{"formula": "BiO2PSr5", "sg": "No. 8", "case": "on the lattice of Ba5BiPO2", "xc": "HSEsol", "theoretical band gap [eV]": 1.10}
{"formula": "AlB4N5", "sg": "No. 119", "case": "-1% biaxial strain in the (100) plane", "xc": "hybrid DFT (HSE06)", "theoretical smallest direct gap [eV]": 4.962, "energy relative to the unstrained cell [meV/atom]": 4.054, "mean in-plane stress, positive in tension [GPa]": -9.581}
{"formula": "N6TiW5", "sg": "No. 156", "xc": "DFT (r2SCAN)", "density [g/cm³]": 12.39, "mean distance to the nearest neighbour [Å]": 1.963, "lattice constant a [Å]": 2.956, "lattice constant c [Å]": 18.61, "mean distance from the Ti site to its 4 nearest neighbours [Å]": 1.910}
{"formula": "Au3AgSn3", "sg": "Cm", "case": "+0.5% biaxial strain in the (100) plane", "xc": "DFT (r2SCAN)", "density of states within about 0.2 eV of the Fermi level [states/eV per atom]": 0.348, "energy relative to the unstrained cell [meV/atom]": 0.298, "mean in-plane stress, positive in tension [GPa]": 0.371}
{"formula": "Hg3SSnTe3", "sg": "No. 156", "xc": "DFT (PBEsol)", "volume [Å³ per atom]": 33.0}
{"formula": "Na2La2NCl5", "sg": "I4/mmm", "xc": "PBE0", "theoretical smallest direct gap [eV]": 1.243}
{"formula": "AgF2Li", "sg": "No. 51", "xc": "DFT (r2SCAN)", "density [g/cm³]": 4.844, "mean distance to the nearest neighbour [Å]": 2.221, "lattice constant a [Å]": 5.706, "lattice constant b [Å]": 2.943, "lattice constant c [Å]": 6.237, "mean distance from the Li site to its 6 nearest neighbours [Å]": 2.394}
{"formula": "NiAg4Cu3", "sg": "C2/m", "case": "on the lattice of Ag4PtCu3", "xc": "DFT (r2SCAN)", "mean distance to the nearest neighbour [Å]": 2.731, "mean distance from the Ni site to its 12 nearest neighbours [Å]": 2.769}
{"formula": "SiTiZr", "sg": "No. 139", "xc": "DFT (PBEsol)", "volume [Å³ per atom]": 17.1}
{"formula": "CdI4Ti2", "sg": "No. 12", "xc": "DFT (r2SCAN)", "lattice constant a [Å]": 19.97, "lattice constant b [Å]": 3.735, "lattice constant c [Å]": 6.679, "density [g/cm³]": 4.773, "mean distance to the nearest neighbour [Å]": 2.930, "β of the conventional cell [°]": 91.43}
{"formula": "B2GeMgO6", "sg": "No. 148", "xc": "BLYP", "volume [Å³ per atom]": 9.2}
{"formula": "CaCo2Ga2", "sg": "No. 139", "case": "on the lattice of CaCo2Si2", "xc": "DFT (r2SCAN)", "mean distance to the nearest neighbour [Å]": 2.426, "mean distance from the Ga site to its 4 nearest neighbours [Å]": 2.280}
{"formula": "AgAuO2Sr", "sg": "No. 15", "xc": "PBE0", "theoretical smallest direct gap [eV]": 3.412}
{"formula": "Al2CoCuRu2Ti2", "sg": "No. 115", "case": "P-4m2 order with 67% unlike pairs", "xc": "DFT (PBEsol)", "volume [Å³ per atom]": 13.2}
{"formula": "Pb3CdTe4", "sg": "P-43m", "xc": "MVS", "hole mass (harmonic mean over directions) [m_e]": 0.509}
{"formula": "niobium diarsenide", "sg": "No. 12", "xc": "DFT (r2SCAN)", "shortest distance from As to its first shell of neighbours [Å]": 2.447, "longest distance from As to its first shell of neighbours [Å]": 3.060}
{"formula": "Cd2MgS4Zn", "sg": "No. 111", "xc": "DFT (r2SCAN)", "volume [Å³ per atom]": 23.1}
{"formula": "CrGe2", "sg": "P6222", "xc": "DFT (r2SCAN)", "formation energy [eV per atom]": 0.24}
{"formula": "Co6GeNi", "sg": "No. 187", "xc": "DFT (r2SCAN)", "magnetic moment [μB per atom]": 1.37}
{"formula": "Co4P6N12S", "sg": "I-43m", "xc": "PET-OMat-S (machine-learned potential)", "remark": "not the ground state", "formation energy [eV per atom]": -0.29}
{"formula": "AgBaO4Sb", "sg": "No. 112", "xc": "LAK", "formation energy [eV per atom]": -1.67}
{"formula": "FeMg2Pt3", "sg": "No. 123", "xc": "hybrid DFT (HSE06)", "magnetic moment [μB per atom]": 0.67}
{"formula": "yttrium tantalate", "sg": "No. 36", "case": "-1.5% uniaxial strain along [001]", "xc": "PET-MAD-S 1.6+D3(BJ) (machine-learned potential)", "volume [Å³ per atom]": 12.8, "measured": "unstrained YTaO4 (P2/c): volume = 12.25 Å³/atom (diffraction)"}
{"formula": "Nb2Si4TaW4Zr", "sg": "No. 38", "xc": "MS-B86bl", "volume [Å³ per atom]": 15.5}
{"formula": "AsNb3P3Ta", "sg": "No. 8", "case": "-4.5% biaxial strain in the (001) plane", "xc": "PET-MAD-S 1.6 (machine-learned potential)", "energy relative to the unstrained cell [meV/atom]": 65.75, "mean in-plane stress, positive in tension [GPa]": -15.46}
{"formula": "F4MnZn", "sg": "No. 15", "xc": "hybrid DFT (HSE06)", "magnetic moment [μB per atom]": 0.83}
{"formula": "AlGaRb2S4", "sg": "No. 5", "xc": "DFT (r2SCAN)", "formation energy [eV per atom]": -1.35}
{"formula": "MnTiW2", "sg": "No. 129", "case": "+1.2% biaxial strain in the (001) plane", "xc": "LAK", "theoretical band gap [eV]": 0.00}
{"formula": "AlBGa4N6", "sg": "No. 156", "xc": "DFT (PBEsol)", "electron effective mass [electron masses]": 0.23}
{"formula": "KO4Se", "sg": "No. 2", "xc": "HSE06+BSE", "binding energy of the lowest direct exciton [eV]": 3.200, "energy of the lowest bright exciton [eV]": 4.105}
{"formula": "C4H7BrINTe2", "sg": "Cc", "case": "at 3 GPa", "xc": "MS-B86bl", "hole mass (harmonic mean over directions) [m_e]": 2.455}
{"formula": "Co4Cr3Fe", "sg": "No. 139", "case": "+3% biaxial strain in the (001) plane", "xc": "DFT (PBEsol)", "remark": "doubtful", "volume [Å³ per atom]": 10.8}